At the HSE06@PBE level, the (1 1 0) face of rock-salt BaO [Fm-3m, cubic] (t_film = 5.9 Å) shows a theoretical minimum direct band gap of 2.297 eV. In experiments on bulk BaO (NaCl type, Fm-3m), the smallest direct gap is 3.98 eV (single crystal, 2 K, direct gap at X point).
At the LDA level, a sheet of α-GeS (3 layers thick) shows a theoretical minimum direct band gap of 1.280 eV. In the lab, bulk GeS (Pnma) shows a smallest direct gap of 1.6 eV (single crystal, room-temperature absorption).
According to HSE06@PBE, a sheet of t-SnBaF4 (2 layers thick) has a theoretical minimum direct band gap of 4.385 eV.
According to revPBE+D3(BJ), Si2CO2 [I-4m2, tetragonal] has a theoretical minimum direct band gap of 2.828 eV.
According to r²SCAN+rVV10, a sheet of SnGeBr2I2 [P2/m, monoclinic] (3 layers thick) has a theoretical minimum direct band gap of 2.040 eV.
At the HSE06 level, the (0 1 0) face of orthorhombic PbCsBr3 (t_film = 6.8 Å) shows a theoretical minimum direct band gap of 4.377 eV.
According to HSE06@PBE, YLiNCl [R3m, rhombohedral] has a theoretical minimum direct band gap of 4.781 eV.
At the HSEsol level, the (110) surface of ScAlN2 [P4/mmm] (6.5 Å film) shows a theoretical minimum direct band gap of 2.272 eV.
At the GGA-PBE level, the (0001) face of quartz (SiO2) [P3221, trigonal] (t_film = 5.5 Å) shows a theoretical minimum direct band gap of 3.808 eV. Experimentally, bulk SiO2 (P42/mnm) has an optical gap of 8.75 eV (single crystal, 290 K, optical absorption threshold).
At the LAK level, a sheet of Ge4H (bromine replacing the outermost hydrogen) shows a theoretical minimum direct band gap of 0.742 eV.
According to HSE06@PBE, the (0 0 1) face of gamma-SnF2 (t_film = 10.3 Å) has a theoretical minimum direct band gap of 3.890 eV.
According to HSE06@PBE, the (10-10) face of wurtzite ZnTe (t_film = 7.4 Å) has a theoretical minimum direct band gap of 2.634 eV. In the lab, ZnTe (P63mc) shows a band gap of 2.3 eV (nanostructure, micro-photoluminescence of single nanowires at room temperature).